Calculated properties

## monoclinic Ga₄Ru₃ (space group C2/m, monoclinic)
PBEsol results
enthalpy of formation: -0.04 eV per atom

## ordered InSe₀.₅S₀.₅, atomically thin sheet
r2SCAN results
remark: doubtful
electron affinity (EA): 4.25 eV

## trigonal Pb₃CGe₂ (space group P3m1, trigonal)
PET-OMat-S (machine-learned potential) results
arithmetic mean of the Voigt and Reuss shear moduli: 17.20 GPa
polycrystalline Young's modulus (Hill): 45.39 GPa
elastic constant C11: 63.25 GPa
elastic constant C12: 31.54 GPa
elastic constant C13: 27.33 GPa
elastic constant C33: 79.89 GPa

## MgAl3 (space group Cmmm)
SevenNet-0 (machine-learned potential) results
atomic volume: 17.8 Å³/atom

## orthorhombic SbAl₃P₃As (space group Pmm2, orthorhombic)
GFN1-xTB (tight binding) results
atomic volume: 22.6 Å³/atom

## tetragonal InLu₃N₄ (space group I4/mmm, tetragonal)
PBEsol results
theoretical direct band gap: 0.587 eV

## orthorhombic AlB₃N₄ (space group Imm2, orthorhombic), 6 GPa
r2SCAN results
remark: doubtful
hole effective mass (harmonic mean over directions): 1.106 m_e

## cubic barium zirconium oxide (space group Pm3̄m, cubic)
PET-OMat-S (machine-learned potential) results
remark: without LO-TO splitting
highest phonon wavenumber at q = 0 (without LO–TO splitting): 466 cm-1
measured: highest zone-centre phonon 516 cm⁻¹ (cubic perovskite, single crystal, infrared reflectivity with Kramers-Kronig analysis)

## V2TaMoP4 (space group P-6m2), -3% biaxial strain in the (0001) plane
PET-MAD-S 1.6 (machine-learned potential) results
atomic volume: 13.5 Å³/atom

## HfTiC2 (space group P4/mmm)
LDA results
elastic constant C33: 584.5 GPa
elastic constant C44: 175.6 GPa
Voigt-Reuss-Hill Poisson ratio ν_VRH: 0.207
polycrystalline P-wave velocity: 7.465 km s⁻¹
vt (polycrystal): 4.537 km s⁻¹
θD from elastic constants: 672.0 K

## orthorhombic AlGa₂As₃ (space group Imm2, orthorhombic), under biaxial strain of +2% in the (001) plane
PBEsol results
wavenumber of the lowest-lying optical phonon at the Brillouin zone centre (negative if imaginary): 76.48 cm-1

## high-temperature clinoenstatite (magnesium metasilicate) (space group C2/c, monoclinic), under biaxial strain of +3% in the (001) plane
rigid-ion Morse (force field) results
energy relative to the unstrained structure: 7.715 meV per atom
average of the two in-plane principal stresses (tension taken as positive): 3.263 GPa

## orthorhombic ordered Zr₀.₂₅Hf₀.₇₅O₂ (space group C222, orthorhombic), under biaxial strain of +1% in the (010) plane
PET-OMat-S+D3(BJ) (machine-learned potential) results
energy relative to the unstrained structure: 2.572 meV per atom
average of the two in-plane principal stresses (tension taken as positive): 2.906 GPa

## rhombohedral Co₇Mo₃Nb₂Ti (space group R3m, rhombohedral)
r2SCAN results
magnetization M: 0.90 μ_B/atom

## cubic sodium hexafluorogallate (space group Fm3̄m, cubic)
r2SCAN results
electron band mass: 0.57 m_e

## ordered GaTe₀.₅Se₀.₅, atomically thin sheet
HSE06@PBE results
remark: doubtful
electron affinity (EA): 3.41 eV